[r2SCAN+D4] P₂Br₇Cl₁₁ in P1, No. 1: ρ_calc = 2.57 g/cm³, E_compound − E_competing phases = 25 meV/atom
[r2SCAN meta-GGA] K₂Ni₃S₂ (potassium nickel sulfide) in R-3m, No. 166: heat of formation = -0.59 eV per atom
[HSE06 hybrid DFT] PmLuO₃ (promethium lutetium oxide) in R3c, No. 161 (remark: 4f levels left out): calculated band gap = 5.59 eV
[r2SCAN+U] Li₅Ni₂Fe₂O₁₀ (lithium nickel iron oxide) in C2, No. 5: maximum magnetic moment on an individual atom = 3.93 μB, magnetization = 0.50 T
[HSE06 hybrid DFT] GaSi6P in I-4: calculated band gap = 0.89 eV
[DFT-LDA] low quartz (silicon(IV) oxide): mean atomic volume = 12.2 Å3/atom [experimental value: volume 12.56 Å³/atom (diffraction)]
[r2SCAN+D4] AgCuCl₄ (silver copper chloride) in P2/c, No. 13: ρ_calc = 3.79 g/cm³, density of states at the Fermi energy = 0.47 per eV per atom
[DFT (PBEsol)] Rb₂Tl₈S₅ (rubidium thallium sulfide) in P1, No. 1: ρ_calc = 7.33 g/cm³
[r2SCAN+rVV10] Mn₂TeO₆ in P312, No. 149: mean atomic volume = 10.9 Å3/atom
[DFT (PBE)] Sc5Pd2Pt8Al5 in I4/m: modulus of rigidity (G) = 21.3 GPa, modulus of elasticity = 61 GPa
[r2SCAN+U] Sr₄Mn₃O₁₀ (strontium manganese oxide) in Cmce, No. 64: maximum magnetic moment on an individual atom = 2.53 μB, magnetization = 0.00 T, E(lowest non-FM order) − E(FM) = -23 meV per magnetic atom
[r2SCAN meta-GGA] Na₃ScO₃ (sodium scandium oxide) in C2/m, No. 12: magnetization M = 0.00 μB per atom
[r2SCAN meta-GGA] Li₇Rh intermetallic in Fmm2, No. 42: magnetization M = 0.00 μB per atom
[DFT (PBE)] AlPO4 in Imm2: ρ_calc = 1.66 g/cm³, cohesive energy Ec = 5.81 eV per atom [experimental value: AlPO4 (phase not stated): density 2.6 g/cm³ (298 K)]
[r2SCAN+rVV10] KCd₄As₃ (potassium cadmium arsenide) in P4/mmm, No. 123: heat of formation = -0.31 eV per atom
[r2SCAN meta-GGA] Zr2Nb3Si4 in P21/c: heat of formation = -0.92 eV per atom
[r2SCAN meta-GGA] NpCoB₄ (neptunium cobalt boride) in P4/mmm, No. 123: heat of formation = -0.54 eV per atom
[RPBE] BaHgSn intermetallic in P6₃/mmc, No. 194, compare: mixture: GGA-RPBE atomic volume = 36.67 Å3/atom, ΔEf (RPBE) = -0.476 eV per atom [experimental value: volume 33.17 Å³/atom (diffraction)]
[r2SCAN meta-GGA] CsFeZnAs2 in Pmma: ρ_calc = 5.37 g/cm³, cohesive energy Ec = 2.94 eV per atom, density of states at the Fermi energy = 0.239 per eV per atom
[r2SCAN meta-GGA] K2Be2MnTe4 in I222: maximum magnetic moment on an individual atom = 4.23 μB, magnetization = 0.00 T, E(lowest non-FM order) − E(FM) = -217 meV per magnetic atom
[r2SCAN+rVV10] CuZnAlCrSe4 in C2: ρ_calc = 4.89 g/cm³, cohesive energy Ec = 3.67 eV per atom, density of states at the Fermi energy = 0.136 per eV per atom
[r2SCAN meta-GGA] Ti2Hg2C in P63/mmc: heat of formation = -0.53 eV per atom
[r2SCAN+rVV10] TlLaSe₂ (thallium lanthanum selenide) in R-3m, No. 166: heat of formation = -1.65 eV per atom
[DFT (PBE)] Heusler CuAuZn2 in Fm-3m: heat of formation = -0.15 eV per atom